First-principles data

[GGA-PBEsol] B2Al2P3As (Amm2): ΔEf = -0.18 eV/atom
[MACE-MPA-0 (machine-learned potential)] PtPdSi2 (Pmn21): atomic volume = 15.0 Å³/atom
[PET-OMat-S (machine-learned potential)] ordered ZnS₀.₂Te₀.₈ (R3m, #160), (0001)-plane biaxial strain: -1.2%: atomic volume = 27.2 Å³/atom
[GGA-PBEsol] AuInSn (Cm, #8), (001)-plane biaxial strain: +3%: DOS within ~0.2 eV of EF = 0.336 states/eV per atom, strain energy = 12.65 meV/atom, half-trace of the in-plane stress tensor (compression negative) = 2.707 GPa
[SCAN] PbCrSi (C2) (remark: doubtful: it includes the strain energy of another functional's geometry): ΔEf = 0.28 eV/atom
[bond-order (force field)] Cd2SeTe (P3m1), +3% biaxial strain in the (0001) plane, other dimensions held: strain energy = 17.16 meV/atom, half-trace of the in-plane stress tensor (compression negative) = 2.760 GPa
[GGA-PBE] NiSi (Pmmn): lattice parameter a = 3.032 Å, lattice parameter b = 3.271 Å, cell parameter along the c axis = 4.720 Å, mass density = 6.157 g/cm³, mean nearest-neighbour distance = 2.356 Å, d_min(Si–first shell) = 2.356 Å; vs observed: a = 3.021 Å (synchrotron powder XRD, on the paper's own axes); NiSi (orthorhombic, Pnma): density = 5.92 g/cm³ (theoretical density)
[PET-OMat-S (machine-learned potential)] Pd₃Pt₅ (I4/mmm, #139) (remark: without LO-TO splitting): highest phonon wavenumber at q = 0 (without LO–TO splitting) = 213 cm⁻¹
[GGA-PBEsol] V₄WCN₄ (P3m1, #156) (remark: doubtful): ΔEf = -0.96 eV/atom
[GGA-PBE] YLuAl2O6 (I-42m), at 10 GPa (remark: without LO-TO splitting): highest phonon wavenumber at q = 0 (without LO–TO splitting) = 827 cm⁻¹
[GGA-PBE] zinc-blende WN: atomic volume = 12.7 Å³/atom; vs observed: WN (P-6m2): volume = 10.23 Å³/atom (diffraction)
[PBE+D3(BJ)] Ta₄SnSe₁₀ (R3m, #160), (0001)-plane biaxial strain: +2.4%: out-of-plane strain normal to (0001) = -1.413 %